When monoclinic Mg₂HfTiN₄ (space group P2/m, No. 10) is calculated with LDA (VWN) (remark: doubtful), the CBM effective mass is 0.39 m₀.

We ran DFT-PBEsol on tetragonal MgCdHg₂S₄ (space group I4̄2m, No. 121) and found that its Debye temperature ΘD from the average sound velocity is 197.7 K.

We ran DFT (r2SCAN) on YCoIrGe2 (space group I-4m2) and found that its heat of formation is -0.7 eV atom⁻¹.

We ran WC on cubic CeAu₂Cd (space group Fm3̄m, No. 225) (remark: doubtful) and found that its average Fermi velocity is 2.254 10⁵ m/s.

We ran DFT (LDA) on BeCd2SSe2 (space group P3m1) and found that its heat of formation is -0.4 eV atom⁻¹.

When rhombohedral InSc₃O₆ (space group R3̄, No. 148) is calculated with DFT-PBEsol, the bulk modulus K is 146 GPa.

We ran r2SCAN-L on orthorhombic InAlAsSb (space group Pmm2, No. 25) (at 1 GPa) and found that its computed electronic band gap is 0.5 eV.

When L10 NiPt (space group P4/mmm, No. 123) is calculated with PET-OMat-S (machine-learned potential), the V/N is 13 Å³/atom.

When Nb (space group Fddd) (-0.75% biaxial strain in the (010) plane) is calculated with hybrid DFT (HSE06), the computed electronic band gap is 0.0 eV. Experimentally, unstrained Nb (phase not stated) has a band gap of 0 eV (a metal, no gap).

When tetragonal magnesium telluride (space group P4₂/mnm, No. 136) is calculated with PET-MAD-S 1.6+D3(BJ) (machine-learned potential), the orientation-averaged phonon thermal conductivity at 300 K is 5.208 W/m-K, the κ_lat ⊥ c at 300 K is 4.619 W/m-K, the c-axis phonon thermal conductivity κph at T = 300 K is 6.385 W/m-K and the direction-averaged lattice contribution to the thermal conductivity at 300 K with every element isotopically pure is 5.351 W/m-K.

When monoclinic W₂Mo₂Te₅SSe₂ (space group Pm, No. 6) is calculated with r2SCAN+rVV10, the harmonic mean of the directional hole effective masses is 1.308 m₀, the highest zone-center phonon frequency of the computed cell is 366.9 1/cm and the energy relative to the composition-weighted average of WMoS₃Se and WMoTe₃Se in their R3m forms is 4.479 meV atom⁻¹.

We ran r2SCAN+D3(BJ) on GeSnS3Te (space group P3m1) and found that its lowest q = 0 optical phonon frequency ν_opt (minus sign if imaginary) is 26.59 1/cm.

We ran rVV10 on VS2 (space group P63/mmc) (on the lattice of NbS2) (remark: without LO-TO splitting) and found that its highest phonon wavenumber at q = 0 (without LO–TO splitting) is 354 1/cm. When unstrained VS2 (P-3m1) is measured, the highest zone-centre phonon is 390 cm⁻¹ (powder, 5 K, far-infrared absorption in a CsI pellet).

When orthorhombic Ba₃CaTe₄ (space group Cmmm, No. 65) (+2% biaxial strain in the (001) plane, other dimensions held) is calculated with hybrid DFT (HSE06), the computed electronic band gap is 2.3 eV.

We ran DFT (r2SCAN) on tetragonal CsAuC₂ (space group P4/mmm, No. 123) and found that its V/N is 30 Å³/atom.

We ran TPSSh on Ca2CN2Cl2 (space group C2/m) and found that its computed electronic band gap is 5.7 eV.

When monoclinic Be₂SnGeP₂As₂ (space group C2, No. 5) is calculated with HSE03, the bulk modulus K is 78 GPa.

We ran DFT (r2SCAN) on Li2RhO2F (space group P-3m1) and found that its heat of formation is -2.0 eV atom⁻¹.

We ran PET-OMat-S (machine-learned potential) on Mg3SSeTe (space group Imm2) and found that its lowest q = 0 optical phonon frequency ν_opt (minus sign if imaginary) is 55.37 1/cm.

We ran DFT-PBEsol on trigonal CoNi₃Pd₂ (space group P3m1, No. 156) (on the lattice of CoNi3Cu2) and found that its net magnetization is 0.6 μB per atom.

We ran PET-OMAD-S+D3(BJ) (machine-learned potential) on monoclinic YBi₃S₄Se₂ (space group Pm, No. 6) and found that its V/N is 25 Å³/atom.

When epsilon-dititanium nitride (-2% biaxial strain in the (110) plane) is calculated with MACE-MPA-0 (machine-learned potential), the V/N is 12 Å³/atom. Experiment gives unstrained Ti2N (P42/mnm) a volume of 12.37 Å³/atom (diffraction).

When rhombohedral manganese hexafluorotitanate (space group R3̄, No. 148) is calculated with DFT (r2SCAN), the lowest q = 0 optical phonon frequency ν_opt (minus sign if imaginary) is 92.12 1/cm.

When monoclinic Ti₄TaWAl₆ (space group C2/m, No. 12) is calculated with PET-OMat-S (machine-learned potential), the heat of formation is -0.3 eV atom⁻¹.